1. SbBSeS3 [P212121]: r2SCAN+rVV10 net magnetization 0.00 μB per atom
2. PaNiAg4 [Cmcm]: r²SCAN (remark: the magnetic order is undecided) net magnetization 0.10 μB per atom
3. ScHf(CN2)2N [P1]: r2SCAN+rVV10 net magnetization 0.00 μB per atom
4. Y3Rh2Ge [Pnma]: r²SCAN net magnetization 0.00 μB per atom
5. Ca3SiO5 [P63mc]: r²SCAN net magnetization 0.00 μB per atom
6. Mn2Co4GeP [I41/amd]: r²SCAN net magnetization 1.38 μB per atom
7. K4Ti2NH2OF15 [P1]: r²SCAN net magnetization 0.00 μB per atom
8. MgPd3Au [C2/c]: r²SCAN net magnetization 0.00 μB per atom
9. Ti2VSiP5 [C2/m]: r2SCAN+rVV10 net magnetization 0.00 μB per atom
10. In3SbS4 [Pnma]: r2SCAN+rVV10 net magnetization 0.00 μB per atom
11. Ni2Pt3 [C2/m]: r²SCAN net magnetization 0.59 μB per atom
12. NbMo7Si16 [P4/mmm]: r²SCAN net magnetization 0.00 μB per atom
13. GdLuY2RuBr5 [P1]: r²SCAN (remark: the magnetic order is undecided) net magnetization 0.78 μB per atom
14. RbCuPdF5 [Imma]: r2SCAN+U net magnetization 0.00 μB per atom
15. NbMoMn3P5 [Pnnm]: r2SCAN+rVV10 net magnetization 0.00 μB per atom
16. SbAs [Pbam]: r2SCAN+rVV10 net magnetization 0.00 μB per atom
17. Ca2Cu2Te3 [P-3m1]: r²SCAN net magnetization 0.00 μB per atom
18. CrNi2Ga2 [P4/nmm]: r²SCAN net magnetization 0.00 μB per atom
19. FeMoO3 [R3c]: r2SCAN+U (remark: the magnetic order is undecided) net magnetization 0.00 μB per atom
20. Ru2OBr2Cl4 [Cm]: r2SCAN+rVV10 net magnetization 0.00 μB per atom
21. post-perovskite CaPtO3: r2SCAN+rVV10 net magnetization 0.00 μB per atom
22. Sr3MgO4 [Pnnm]: r2SCAN+U net magnetization 0.00 μB per atom
23. VPt2Al3 [P4/mmm]: r²SCAN net magnetization 0.00 μB per atom
24. Fe2MnGe [P4/mmm]: r²SCAN net magnetization 1.85 μB per atom [measured: Fe2MnGe (alloy, P63/mmc): saturation moment per atom = 1.375 μB (saturation magnetization)]
25. Ba3HfO5 [C2/m]: r²SCAN net magnetization 0.00 μB per atom
26. NiF2 [Pbcn]: r2SCAN+U net magnetization 0.00 μB per atom
27. La2PdAg2Bi4 [Cmcm]: r2SCAN+rVV10 net magnetization 0.00 μB per atom
28. CoNi2Ge2 [C2/m]: r²SCAN (remark: the magnetic order is undecided) net magnetization 0.37 μB per atom
29. SrCuIn5 [I-4m2]: r²SCAN net magnetization 0.00 μB per atom
30. Sr4SiSe2 [I-42d]: r²SCAN net magnetization 0.00 μB per atom
31. Ba3Nb2Mo2O12 [C2/c]: r²SCAN net magnetization 0.00 μB per atom
32. Cr3Si4O12 [C2]: r2SCAN+U+rVV10 (remark: the magnetic order is undecided) net magnetization 0.11 μB per atom